Computed values

At the r²SCAN+rVV10 level, Tl3OBr in P63/mmc shows a formation energy of -0.78 eV/atom.
According to r²SCAN+rVV10, C$_{6}$H$_{6}$BrCdNO$_{3}$ in P$\bar{1}$ has a formation energy of -0.51 eV/atom.
According to r²SCAN, NaTcO$_{5}$P in C2/c has a formation energy of -2.15 eV/atom.
At the r²SCAN+rVV10 level, SnAg$_{2}$Rb$_{2}$Cl$_{6}$ in C2/m shows a formation energy of -1.36 eV/atom.
At the r²SCAN level, Zn$_{3}$Pt$_{2}$Ir in Cmmm shows a formation energy of -0.49 eV/atom.
At the r²SCAN+rVV10 level, C$_{5}$H$_{4}$O$_{3}$ in P2$_{1}$/c shows a formation energy of -0.46 eV/atom. Measurements on C5H4O3 (P21/c) find a formation enthalpy of -502.4 kJ/mol (298.15 K, static-bomb combustion calorimetry).
At the r²SCAN+rVV10 level, C2H6SeSCl2 in P21 shows a formation energy of -0.28 eV/atom.
According to r²SCAN, CeCdP$_{2}$O$_{8}$ in I$\bar{4}$m2 has a formation energy of -2.65 eV/atom.
At the r²SCAN level, RuPuB$_{2}$ in Pnma shows a formation energy of -0.55 eV/atom.
According to r²SCAN+rVV10, YCoBr in P-3m1 has a formation energy of -1.10 eV/atom.
At the r²SCAN+rVV10 level, RhCoCs$_{2}$S$_{4}$ in Fddd shows a formation energy of -0.81 eV/atom.
At the r²SCAN level, L11 AgPt in R$\bar{3}$m shows a formation energy of -0.08 eV/atom.
According to r²SCAN, CoMn$_{7}$ in Im$\bar{3}$m has a formation energy of -0.02 eV/atom.
At the r²SCAN level, ZnRuCoTi in P4mm shows a formation energy of -0.34 eV/atom.
At the r²SCAN level, SrAg2F6 in Cmcm shows a formation energy of -2.21 eV/atom.
At the r²SCAN level, Ag$_{2}$Pd$_{4}$Fe in R$\bar{3}$m shows a formation energy of -0.06 eV/atom.
At the r²SCAN+U level, CuAg$_{2}$F$_{4}$ in Cmmm shows a formation energy of -1.37 eV/atom.
At the r²SCAN+rVV10 level, BaNa$_{2}$S$_{2}$ in P$\bar{3}$m1 shows a formation energy of -1.74 eV/atom.
At the r²SCAN level, TiLuO$_{3}$Br in C2/m shows a formation energy of -3.24 eV/atom.
According to r²SCAN, Sr2BiMnS5 in Cmc21 has a formation energy of -1.43 eV/atom.
According to r²SCAN, Ni$_{8}$Ge$_{2}$B$_{3}$ in Pmmn has a formation energy of -0.30 eV/atom.
At the r²SCAN level, InPdPt$_{2}$ in P2$_{1}$/m shows a formation energy of -0.41 eV/atom.
According to r²SCAN, FeLa$_{2}$N$_{3}$ in Immm has a formation energy of -1.19 eV/atom.
At the r²SCAN level, Mn$_{7}$Ta$_{6}$ in R$\bar{3}$m shows a formation energy of -0.09 eV/atom.